Calculated properties

crystal	space group	functional	computed band gap [eV]	measured
KBe2H5	P321, no. 150	HSE	6.25	-
K2Sc2GeSe5	R3m	HSE	1.76	-
Ni3AlB	Pm-3m	r²SCAN	0.00	-
silicon disulfide	I-42d, no. 122	HSE	2.72	-
TlCu2NbS4	P2, no. 3	HSE	2.60	-
Fe3Ti2Nb2O12	C2/m, no. 12	GGA-PBE	0.31	-
CsLuSeBr2	Pnma, no. 62	r²SCAN+rVV10	3.23	-
CsSrSb	P4/nmm, no. 129	HSE	1.88	-
Mn2Fe2AuZn	P4/nmm	r²SCAN	0.00	-
Y4Th3Te12	C2/m	r²SCAN+rVV10	1.32	-
Na2AuBi	Cmcm	HSE	0.64	-
K2NiF4-type Ba2ZrO4	-	HSE	4.62	-
LuCdAl	P-6m2, no. 187	r²SCAN	0.00	-
Nb4SiTe4	Pbam, no. 55	r²SCAN+rVV10	0.00	-
SrGeOsO6	P312, no. 149	r²SCAN	0.43	-
mercury(II) bromide iodide	Pmmn, no. 59	DD-r²SCANH with spin-orbit coupling	2.37	HgIBr (alloy, Cmc21): band gap = 2.7 eV (approximate absorption edge from UV-vis diffuse reflectance)